{"compound": "Cu4TiS4", "space_group": "P-43m", "system": "(100) surface", "method": "r2SCAN+rVV10", "ionisation potential from a semi-local functional [eV]": 5.17, "E_vac − E_CBM (semilocal DFT) [eV]": 3.56}
{"compound": "orthorhombic LaPb2O3I(001) surface", "space_group": "Pmma, no. 51", "method": "r2SCAN+rVV10", "ionisation potential from a semi-local functional [eV]": 4.49, "E_vac − E_CBM (semilocal DFT) [eV]": 1.92}
{"compound": "monoclinic Sc5AuCu4O10(51-2) surface", "space_group": "C2/m, no. 12", "method": "r2SCAN", "ionisation potential from a semi-local functional [eV]": 4.80, "E_vac − E_CBM (semilocal DFT) [eV]": 2.39}
{"compound": "Zn2SiSe4", "space_group": "I-4", "system": "(100) surface", "method": "r2SCAN+rVV10", "ionisation potential from a semi-local functional [eV]": 6.34, "E_vac − E_CBM (semilocal DFT) [eV]": 4.05}
{"compound": "trigonal Zn3PbLi2Cl12(0001) surface", "space_group": "P-31m, no. 162", "method": "r2SCAN+rVV10", "ionisation potential from a semi-local functional [eV]": 8.31, "E_vac − E_CBM (semilocal DFT) [eV]": 6.39}
{"compound": "monoclinic Ga2HgSeS3(001) surface", "space_group": "P2, no. 3", "method": "r2SCAN+rVV10", "ionisation potential from a semi-local functional [eV]": 6.85, "E_vac − E_CBM (semilocal DFT) [eV]": 5.15}
{"compound": "triclinic MoSnO5(100) surface", "space_group": "P-1, no. 2", "method": "r2SCAN", "ionisation potential from a semi-local functional [eV]": 8.21, "E_vac − E_CBM (semilocal DFT) [eV]": 5.62}
{"compound": "ZnTe", "space_group": "F-43m", "system": "(110) surface", "method": "r2SCAN+rVV10", "ionisation potential from a semi-local functional [eV]": 5.36, "E_vac − E_CBM (semilocal DFT) [eV]": 3.53, "measured": "ionisation energy 5.76 eV ((110) face); ZnTe (zincblende, F-43m): electron affinity 3.53 eV"}